Calculated properties

With r2SCAN+rVV10, we obtain for ReHfCsN₄ in R3̄m a calculated band-gap energy of 2.2 eV.

With HSE06 hybrid DFT, we obtain for InCuCo₂Hf₃Sb₂ in Imm2 a calculated band-gap energy of 0.8 eV.

With HSE06 hybrid DFT, we obtain for Bi₂CaO₆ in I4/m a calculated band-gap energy of 1.9 eV.

Calculations on HgTlF₃ in Pnma with HSE06 hybrid DFT yield a calculated band-gap energy of 3.8 eV.

With HSE06 hybrid DFT, we obtain for strontium germanate in P1̄ a calculated band-gap energy of 5.4 eV. Measurements on SrGeO3 (cubic perovskite, Pm-3m) find a band gap of 2.8 eV.

With HSE06 hybrid DFT, we obtain for LiNaO in P4/nmm a calculated band-gap energy of 5.1 eV.

Calculations on Zn₂CdMgS₄ in I4̄ with HSE06 hybrid DFT yield a calculated band-gap energy of 3.2 eV.

Calculations on ScCsO₂ in P4/nmm with HSE06 hybrid DFT yield a calculated band-gap energy of 5.2 eV.

With r2SCAN+rVV10, we obtain for Ir₂CsS₄ in Pm a calculated band-gap energy of 0.0 eV.

Calculations on gadolinium borate in C2/c with HSE06 hybrid DFT yield a calculated band-gap energy of 7.0 eV.

With HSE06 hybrid DFT, we obtain for Hf₂GeO₆ in C2/c a calculated band-gap energy of 5.6 eV.

With HSE06+D3, we obtain for Bi₂Si₃S₉ in P6₃/m a calculated band-gap energy of 2.8 eV.

Calculations on Bi₂LiNaO₆ in R3 with HSE06 hybrid DFT yield a calculated band-gap energy of 2.9 eV.

Calculations on BiBa₂KI₂ in P4/mmm with HSE06 hybrid DFT yield a calculated band-gap energy of 0.6 eV.

With G0W0 with spin-orbit coupling, we obtain for BiNa₃O₃ in I4̄3m a calculated band-gap energy of 4.9 eV.

With HSE06 hybrid DFT, we obtain for WO3 in R3c a calculated band-gap energy of 3.5 eV. As measured, WO3 (phase not stated) has a band gap of 2.6 eV (direct).

Calculations on NaLi2NbSi4O12 in P2/c with HSE06 hybrid DFT yield a calculated band-gap energy of 4.2 eV.

Calculations on Hg₁₁Te₁₃ in P4̄2m (spin-restricted) with r2SCAN+rVV10 yield a calculated band-gap energy of 0.0 eV.

Calculations on tin(II) oxalate in C2/c with r2SCAN+rVV10 yield a calculated band-gap energy of 2.8 eV.

With r2SCAN meta-GGA, we obtain for Ga₃BN₄ in Cm a calculated band-gap energy of 2.8 eV.

Calculations on Sc₃₂KAs₂₈Te₈ in P6̄m2 with r2SCAN+rVV10 yield a calculated band-gap energy of 0.0 eV.

Calculations on V₅PtNa₁₈Cl₃₆ in P2 with HSE06 hybrid DFT yield a calculated band-gap energy of 1.7 eV.

With HSE06 hybrid DFT, we obtain for Ba₂TlF₇ in P2₁/c a calculated band-gap energy of 5.7 eV.

Calculations on sodium orthoantimonate in P2/c with HSE06 hybrid DFT yield a calculated band-gap energy of 4.2 eV.

Calculations on molybdenum trioxide in P2₁2₁2₁ with r2SCAN meta-GGA yield a calculated band-gap energy of 2.9 eV. In experiments on MoO3 (Pnma), the optical gap is 3.05 eV.

With HSE06 hybrid DFT, we obtain for Mn₁₅KS₁₅Cl in R3m a calculated band-gap energy of 2.7 eV.

With r2SCAN meta-GGA, we obtain for NiScAs in F4̄3m a calculated band-gap energy of 0.6 eV.

Calculations on Ti₁₁Zr₂Hf₂Cs₈GeO₃₅Te in P1 with r2SCAN meta-GGA yield a calculated band-gap energy of 3.0 eV.

With HSE06 hybrid DFT, we obtain for BeRb₂GeTe₂Se₂ in C2/c a calculated band-gap energy of 1.9 eV.

Calculations on T′-phase neodymium cuprate with HSE06 hybrid DFT (remark: 4f levels left out) yield a calculated band-gap energy of 2.3 eV.

With r2SCAN meta-GGA, we obtain for Co₂PrP₂ in I4/mmm (remark: 4f levels left out) a calculated band-gap energy of 0.0 eV.

Calculations on Ta₁₅Se₂₈ in P321 with r2SCAN+rVV10 yield a calculated band-gap energy of 0.0 eV.